DFT results

| formula | space group | case | functional | remark | result | observed |
|---|---|---|---|---|---|---|
| RuGa$_{15}$Si$_8$Te$_8$ | C2 | - | r2SCAN+rVV10 | the magnetic order is undecided | magnetic moment per atom 0.0 μB/atom | - |
| TbFeSi | P4/nmm | - | DFT (r2SCAN) | - | density ρ 7.38 g/cm3; energy above the convex hull of competing phases 53 meV per atom; DOS at E$_F$ 0.79 per eV per atom | - |
| O6RuScSr2 | #12 | (1 0 0) facet | r2SCAN+rVV10 | from the mean of two faces 1.8 eV apart; about 1.6 eV more on a face of like energy | EA (semi-local DFT) 3.71 eV; semi-local DFT ionization potential (IP) 4.46 eV | - |
| CaSc$_2$O | R-3m | - | DFT (r2SCAN) | - | density ρ 3.01 g/cm3; energy above the convex hull of competing phases 223 meV per atom; crystal binding energy relative to isolated atoms 4.64 eV/atom; DOS at E$_F$ 0.36 per eV per atom | - |
| Mg$_2$Au | Pnma | - | DFT (r2SCAN) | - | atomic volume 19 Å³/atom | volume = 19.01 Å³/atom (diffraction) |
| pirquitasite (silver zinc tin sulfide) | I-4 | - | DFT (r2SCAN) | - | G-modulus 17 GPa; modulus of elasticity 47 GPa | - |
| Ti$_3$IrO | I4/mcm | - | DFT (r2SCAN) | the magnetic order is undecided | magnetic moment per atom 0.0 μB/atom | - |
| Ti$_2$V$_2$C$_3$(10-17) surface | R-3m | - | r2SCAN+rVV10 | - | specific surface energy 2.4 J m-2 | - |
| Cu3TaTe3S | R3m | - | r2SCAN+rVV10 | - | heat of formation -0.4 eV/atom | - |
| Ba$_{24}$Nb$_{15}$VO$_{64}$ | R3m | - | DFT (r2SCAN) | - | density ρ 5.31 g/cm3; energy above the convex hull of competing phases 24 meV per atom; crystal binding energy relative to isolated atoms 6.35 eV/atom | - |
| Ac4GeTe3 | Cmmm | (201) surface | DFT (LDA) | - | specific surface energy 0.6 J m-2 | - |
| Ba$_2$PdCu(0001) surface | R3m | - | RPA, on RPBE's structures | - | ΔE_H* (RPA) -0.51 eV | - |
| Hf$_2$NiAl$_3$(11-20) surface | P6$_3$/mmc | - | DFT (r2SCAN) | - | specific surface energy 1.9 J m-2 | - |
| HgTeO$_3$ (mercury(II) tellurite) | P-1 | - | r2SCANh | - | atomic volume 16 Å³/atom | - |
| Mn$_3$Fe$_2$Ge$_3$(11-22) surface | P6$_3$/mcm | - | DFT (r2SCAN) | - | specific surface energy 1.3 J m-2 | - |
| Sc2ZnAl3Ge4 | Pm | - | DFT (r2SCAN) | - | heat of formation -0.4 eV/atom | - |
| NdNbO4 | C2/c | - | DFT (r2SCAN) | - | atomic volume 13 Å³/atom | volume = 13.22 Å³/atom (diffraction) |
| Os$_2$B$_3$ | P6$_3$/mmc | - | DFT (r2SCAN) | - | atomic volume 10 Å³/atom | - |
| Ti$_6$AuZn | Pm-3 | - | DFT (r2SCAN) | - | largest atomic magnetic moment 0.38 μ_B; μ_0M_s 0.00 T; modulus of the electron spin polarization P(E$_F$) 0.00 %; energy of the lowest non-ferromagnetic order relative to the ferromagnetic state -6 meV per magnetic atom | - |
| ordered In$_{0.75}$Ga$_{0.25}$Sb | I-42m | - | hybrid DFT (HSE06) | - | calculated direct gap E$_g$^dir 0.43 eV | - |
| Hf$_2$Se$_3$(010) surface | Cc | - | r2SCAN+rVV10 | - | specific surface energy 0.9 J m-2 | - |
| Ca$_7$Mg$_4$VO$_{12}$ | P3m1 | - | PBE0 | - | largest atomic magnetic moment 2.30 μ_B; μ_0M_s 0.00 T; energy of the lowest non-ferromagnetic order relative to the ferromagnetic state -2 meV per magnetic atom | - |
| K$_2$Pb$_2$Ge$_2$O$_7$ | P-3 | - | hybrid DFT (HSE06) | - | calculated direct gap E$_g$^dir 4.44 eV; calculated band gap including spin-orbit coupling 4.14 eV; density ρ 5.31 g/cm3; energy above the convex hull of competing phases -49 meV per atom | - |
| BaZn(SeO$_3$)$_2$ | P2$_1$/c | - | hybrid DFT (HSE06) | - | calculated direct gap E$_g$^dir 5.36 eV | - |
| Na$_{16}$Pt$_7$GeH$_{16}$F$_{64}$ | C2/m | - | DFT (r2SCAN) | - | density ρ 4.28 g/cm3; energy above the convex hull of competing phases -1 meV per atom; crystal binding energy relative to isolated atoms 3.65 eV/atom | - |
| ThReB4 | Cmmm | - | r2SCAN+rVV10 | - | magnetic moment per atom 0.0 μB/atom | - |
| Lu$_4$MnS$_7$(001) surface | C2/m | - | DFT (r2SCAN) | - | r2SCAN energy change on adsorption of CH$_4$ without dissociation -0.24 eV | - |
| Ta$_{54}$C | P4/mmm | without spin polarization | DFT (r2SCAN) | - | atomic volume 18 Å³/atom | - |
| Sr$_3$WO$_6$ (tristrontium tungstate) | P2$_1$/c | - | r2SCAN+rVV10 | - | density ρ 6.17 g/cm3; energy above the convex hull of competing phases 12 meV per atom; crystal binding energy relative to isolated atoms 6.17 eV/atom | - |
| ordered ZnTe$_{0.8}$S$_{0.2}$ | Imm2 | - | hybrid DFT (HSE06) | - | calculated bandgap 2.0 eV | - |
| nickeline (nickel arsenide) | - | - | r2SCAN+rVV10 | - | density ρ 7.95 g/cm3; energy above the convex hull of competing phases 6 meV per atom; crystal binding energy relative to isolated atoms 4.30 eV/atom; DOS at E$_F$ 0.46 per eV per atom | density = 7.8 g/cm³ (niccolite) |
| PrCuGe$_2$ | Cmcm | - | r2SCAN+rVV10 | - | heat of formation -0.7 eV/atom | - |